Pt4La3Ge2 [C2/m, No. 12], neutral germanium self-interstitial, 27-atom cell by PBEsol -> density of states within about 0.4 eV of the Fermi energy 0.562 states/eV per atom
Sn3Au [C2, No. 5], neutral missing gold atom (site 3 of 3), 32-atom cell by HISS -> density of states within about 0.4 eV of the Fermi energy 0.370 states/eV per atom
ZrVAg [P4/nmm] by r2SCAN+SOC (remark: doubtful: it includes the strain energy of another functional's geometry) -> E_f 0.0 eV/atom
CdAgPS4 [C2, No. 5] by r2SCAN -> mh* (harmonic average over directions) 0.786 mₑ
In4Co2Sc3 [P-6, No. 174], neutral scandium-on-indium antisite defect (10-fold site), 27-atom cell, from the pure elements by r2SCAN -> ΔEf 0.0 eV
CsIF [I4/mmm] by optB86b-vdW -> calculated direct band gap 1.931 eV
Ba2PN3 [Cmcm, No. 63] by PBEsol -> mh* (harmonic average over directions) 1.049 mₑ
Zr2HfB6 [P-31m, No. 162], neutral missing zirconium atom, 27-atom cell by PBEsol -> density of states within about 0.4 eV of the Fermi energy 0.180 states/eV per atom
Bi2RhY [P4/nmm, No. 129], (1 0 0) slab, 11.3 Å film by LDA (remark: doubtful) -> density of states within about 0.2 eV of the Fermi energy 0.565 states/eV per atom
Fe13Ge3 [Pm-3m], As substituting for Ge, 1 in 6 by PET-OMat-S (machine-learned potential) -> substitution energy E_sub 0.2 eV
kotulskite (PdTe) [P63/mmc], (10-10) surface, 14.4 Å film by SOGGA -> E_vac − EF 4.7 eV
AlLiSi2O6 [C222, No. 21], sulfur substitutional on oxygen (3-fold site), 1 in 18 by r2SCAN -> cell parameter a 5.233 angstrom, unit-cell parameter b 9.239 angstrom, unit-cell parameter c 5.480 angstrom, avg. dopant–NN distance (3 neighbors) 2.210 angstrom, relative change in mean atomic volume 1.698 %
FeSi-type RuSi [P213, No. 198], rhodium substitutional on ruthenium, 1 in 16 by M08-SO (remark: doubtful) -> calculated largest eigenvalue gap in the neighborhood of the Fermi level 0.248 eV, calculated gap between the highest occupied and lowest unoccupied levels 0.000 eV, total spin magnetic moment of the cell 1 Bohr magnetons; vs experiment: undoped RuSi (P213): band gap 0.26 eV (electrical transport)
Sc2Pt3Al [R-3m], neutral O interstitial, 24-atom cell, from the pure elements by r2SCAN+rVV10 -> ΔEf -3.2 eV
CaZn2Si2 [I4/mmm], (100) surface, 8.3 Å film by r2SCAN+D3(BJ)-ATM -> E_vac − EF 3.7 eV
SnNi2Pd [P4/mmm, No. 123] by HISS (remark: doubtful: the average over energy may be far from the value at the Fermi level itself, and can even change the other way) -> density of states within about 0.4 eV of the Fermi energy 0.383 states/eV per atom